Computed values

| compound | space group | system | method | remark | net moment [μB/atom] | experimental value |
|---|---|---|---|---|---|---|
| PdPt₂Co₃O₆ | C2/m, no. 12 | (010) slab, film thickness 4.2 Å | DFT-PBEsol | - | 0.28 | - |
| Pt₂Co₃Ni₃ | C2/m, no. 12 | - | optB86b-vdW | doubtful | 0.98 | - |
| BaFe2PAs | I4mm | (100) surface, 3.8 Å film | DFT (LDA) | - | 0.76 | - |
| Fe₃NiSb₃As₅ | Pm, no. 6 | - | AM05 | - | 0.08 | - |
| HfVO₄ | Pc, no. 7 | - | PW91 | - | 0.17 | - |
| Ru₃Co₂NiAl₆ | P-3m1, no. 164 | (10-10) slab, film thickness 7.1 Å | DFT-PBEsol | - | 0.11 | - |
| H₄Pb₂CuO₄Br₂ | P4mm, no. 99 | - | PBE+U | - | 0.08 | - |
| CrNiTe₂ | Imm2, no. 44 | - | DFT-PBE | - | 0.77 | - |
| Mn₃Fe₃Sb₂P | P-6, no. 174 | - | DFT (LDA) | - | 1.46 | - |
| IrCo2Ni | P21/m | (100) surface, 5.1 Å film | DFT-PBE | - | 1.34 | - |
| hexagonal Gd₂O₃ | - | (0001) slab, film thickness 17.5 Å | r2SCAN+rVV10 | - | 2.80 | - |
| O'3-NaNiO₂ | C2/m, no. 12 | - | DFT-PBEsol | - | 0.25 | - |
| Li₄Fe₄P₂SbAs | I4mm, no. 107 | - | DFT-PBEsol | - | 0.08 | - |
| Heusler VCo₂Sn | - | (110) slab, film thickness 4.3 Å | DFT-PBE | doubtful | 0.07 | - |
| matlockite-type SmOCl | - | - | DFT-r2SCAN | - | 1.67 | - |
| BaSrCu₄B₄O₁₂ | I422, no. 97 | - | DFT-HSE06 | not the ground state | 0.18 | - |
| FeB-type MnB | Pnma | (001) surface, 8.1 Å film | DFT-PBEsol | - | 0.78 | - |
| PdNi₂ | P-3m1, no. 164 | (10-10) slab, film thickness 9.1 Å | DFT-PBE | doubtful | 0.58 | - |
| VSnO4 | Cmmm | (100) surface, 9.7 Å film | vdW-DF-C09 | - | 0.17 | - |
| Ir₂Ni | - | (0001)-oriented slab, approximately 13 Å thick, {111} in cubic notation, with rhodium replacing the outermost iridium | DFT-PBE | - | 0.42 | - |
| Nb₂WVO₈ | Cmm2, no. 35 | (010) slab, film thickness 6.8 Å | revPBE | not the ground state | 0.23 | - |
| tetrataenite (NiFe) | - | - | DFT (LDA) | - | 1.51 | NiFe (alloy, Fm-3m): saturation moment per atom 1.64 μB (magnetic induction) |
| orthorhombic MnP | Pnma, no. 62 | - | DFT-PBE | - | 0.70 | saturation moment per atom 0.65 μB (MnP type, saturation magnetisation) |
| Co₄GeSi₃ | Pm, no. 6 | - | DFT-PBEsol | - | 0.07 | - |